When WRu2Ag in Fm-3m is calculated with PET-MAD-S 1.6 (machine-learned potential), the V/N is 15 A^3/atom.
When Al in Fm-3m is calculated with r2SCAN+rVV10, the V/N is 16 A^3/atom. As measured, Al (Fm-3m) has a volume of 16.60 Å³/atom (diffraction).
When cubic perovskite caesium calcium fluoride is calculated with r2SCAN+rVV10, the V/N is 18 A^3/atom.
We ran PBEsol on B₂NP in P3m1, #156 (+1.6% strain applied along the [11̄00] axis) and found that its V/N is 9 A^3/atom.
When VP2 in P6/mmm is calculated with PBE, the V/N is 13 A^3/atom.
We ran SevenNet-0 (machine-learned potential) on L1₁-ordered PtCu (+3% strain applied along the [0001] axis) and found that its V/N is 14 A^3/atom.
We ran PBEsol on gallium sesquisulfide in C2/m, #12 and found that its V/N is 19 A^3/atom. Experiment gives Ga2S3 (Cc) a volume of 21.34 Å³/atom (294 K, diffraction).
We ran PET-OMAD-S (machine-learned potential) on ordered PbTe₀.₂₅S₀.₇₅ in Pm3̄m, #221 and found that its V/N is 28 A^3/atom.
We ran r2SCAN on La₃Zn₂Ag in P3̄m1, #164 and found that its V/N is 27 A^3/atom.
We ran TPSS on wurtzite indium(III) nitride in P6₃mc, #186 (under 1.5 GPa pressure) and found that its V/N is 16 A^3/atom. In experiments on InN (P63mc) at ambient pressure, the volume is 15.39 Å³/atom (diffraction).
We ran LDA on D022 VAl3 in I4/mmm (at 6 GPa) and found that its V/N is 14 A^3/atom.
When delafossite copper(I) gallium oxide is calculated with r2SCAN, the V/N is 11 A^3/atom. Measurements on it find a volume of 11.32 Å³/atom (diffraction).